DFT results

Co6Al5Ge in Cmmm
functional: PET-OMat-S (machine-learned potential)
bulk modulus: 173 GPa

MgPb₃S₄ in R3̄m
functional: DFT-PBEsol
bulk modulus: 64 GPa

chalcopyrite zinc tin antimonide
functional: DFT-PBEsol
bulk modulus: 47 GPa
measured: bulk modulus = 52.6 GPa (polycrystal, from pulse-echo speeds of sound extrapolated to zero porosity)

La₅TlSe₃S in Cm
functional: PET-MAD-S 1.6 (machine-learned potential)
bulk modulus: 67 GPa